Measurements on Cr3Si (Pm-3n) find a shear modulus of 137 GPa, a Young's modulus of 351 GPa and a Poisson's ratio of 0.286. MACE-MPA-0 (machine-learned potential) predicts that trichromium silicide (Fm-3m) has a shear modulus (Hill average) of 66.06 GPa, a Young's modulus (Hill average) of 179.4 GPa, an elastic constant C11 of 287.3 GPa, an elastic constant C12 of 172.3 GPa, an elastic constant C44 of 72.47 GPa and a Poisson's ratio (Hill average) of 0.358.

HSE06 gives Ca2ZnAs2 (Cmc21) a computed band gap of 1.58 eV.

As measured, CoP (Pnma) has a = 5.08, b = 3.28, c = 5.59 Å (powder X-ray diffraction, on the paper's own axes) and a density of 6.402 g/cm³ (x-ray). r²SCAN gives orthorhombic cobalt monophosphide a lattice constant a of 5.023 Å, a lattice constant b of 3.252 Å, a lattice constant c of 5.505 Å, a density of 6.641 g/cm³ and a mean distance to the nearest neighbour of 2.178 Å.

LAK predicts that RuPt2Au intermetallic (P4/mmm) has a formation energy of 0.02 eV/atom.